Computed values

| Compound | Symmetry | Case | Method | Electron affinity [eV] | experiment |
|---|---|---|---|---|---|
| RuCoNiCu(100) slab | I-4m2 | thickness t = 3.6 Å | DFT (LDA) | 5.06 | - |
| GaP(110) slab | - | thickness t = 5.8 Å | HSE06@PBE | 4.71 | electron affinity 3.74 eV ((110) face, photoemission ionisation energy less the band gap) |
| chalcopyrite MgSiAs2(110) slab | - | thickness t = 8.4 Å | DFT-PBEsol | 4.35 | - |
| GeC | - | sheet | DFT-HSE06 | 2.42 | - |
| SnSi3(11-20) slab | P3m1 | hydrogen-terminated film, 8.0 Å thick | LAK | 2.98 | - |
| Al4GeO8(001) slab | C2/m | thickness t = 22.8 Å | DFT-PBE | 4.63 | - |
| TiO2(B) | - | (100) surface plane, thickness t = 11.6 Å | DFT (LDA) | 5.02 | TiO2 (phase not stated): electron affinity 4.2 eV (approximate, solar cell photoanode) |
| rock-salt CsF(110) slab | Fm-3m | thickness t = 12.8 Å | DFT-HSE06 | 0.83 | - |